Simulation summary

According to LDA, scandium niobate (No. 65) has a cell volume per atom of 11 Å^3/atom.
At the SCAN0 level, In$_{2}$ZrCl$_{6}$ (indium zirconium chloride) (No. 162) (at 4.5 GPa) shows a calculated band gap of 2.8 eV.
At the SCAN level, Ni5In2Bi (I4/mmm) shows a density of states N(E) averaged over approximately E$_{F}$ ± 0.2 eV of 0.661 states/eV per atom.
At the HSE06+D3 level, CO2 (Pbcn) (-2.25% biaxial strain in the (100) plane) shows a lowest optical-branch frequency at the BZ center (negative for an imaginary mode) of 28.16 cm-1.
At the PBEsol level, Ni$_{10}$Au$_{2}$In$_{3}$Bi intermetallic (No. 47) shows a formation energy from the elements of 0.0 eV per atom.
At the PBEsol level, PbMn$_{2}$Cl$_{6}$ (lead manganese chloride) (No. 162) (+2% axial strain along [0001] at fixed cross-section) shows a m$_{e}$* of 1.20 m0.
According to PBEsol, MoTi$_{4}$GeSi$_{2}$ (No. 65) has a density of states N(E) averaged over approximately E$_{F}$ ± 0.4 eV of 0.730 states/eV per atom, a G$_{VRH}$ of 60.66 GPa, an isotropic Young's modulus in the Voigt–Reuss–Hill (VRH) scheme of 161.8 GPa, a highest phonon frequency at q = 0 for the cell used in the calculation of 367.0 cm-1, an energy relative to the Imm2 ordering of -56.80 meV atom⁻¹ and a Hill-averaged Poisson ratio of 0.334.
Experimentally, unstrained CoPb2TeO6 (Fm-3m) has a volume of 12.82 Å³/atom (diffraction). At the r2SCAN level, CoPb$_{2}$TeO$_{6}$ (No. 148) (uniaxial strain ε = +1.2% along [0001]) shows a cell volume per atom of 13 Å^3/atom.
According to r2SCAN, SnSr$_{6}$SiNF (No. 216) (remark: doubtful: the gap is so narrow that the bands may be inverted) has a m$_{e}$* of 0.06 m0.
At the r2SCAN level, Zn$_{2}$Cd$_{4}$Se$_{5}$Te (No. 156) shows a m$_{e}$* of 0.09 m0.
At the Stillinger-Weber (force field) level, Hg2Cd2S2TeSe (Cm) (Cm order) shows a G$_{VRH}$ of 24.42 GPa, an isotropic Young's modulus in the Voigt–Reuss–Hill (VRH) scheme of 63.78 GPa, a highest phonon frequency at q = 0 for the cell used in the calculation of 355.5 cm-1, an energy relative to the R3m ordering of -19.48 meV atom⁻¹, a Hill-averaged Poisson ratio of 0.306 and a speed of sound (longitudinal, polycrystalline) of 3.605 km s⁻¹.
According to HSE06, BaSr$_{2}$MgTe$_{4}$ (barium strontium magnesium telluride) (No. 74) has a formation energy from the elements of -1.6 eV per atom.
At the TM level, SnPb3SSe3 (I4mm) shows a reflectance at 589 nm of 51.02 %, a real part of the complex refractive index at 589 nm of 5.263, a 589 nm extinction coefficient of 1.938, a real part of the complex refractive index at 193 nm of 1.255 and a 193 nm extinction coefficient of 1.720.
At the rVV10 level, Ta$_{5}$Ru intermetallic (No. 65) (+4.5% shear, axes [010] and [100]) shows a calculated band gap of 0.0 eV.
At the HSE06 level, Tl$_{2}$YBiS$_{4}$ (thallium yttrium bismuth sulfide) (No. 10) shows a calculated minimum direct band gap of 1.836 eV.
According to r2SCAN, molybdenum dioxide (No. 60) has a calculated band gap of 0.0 eV.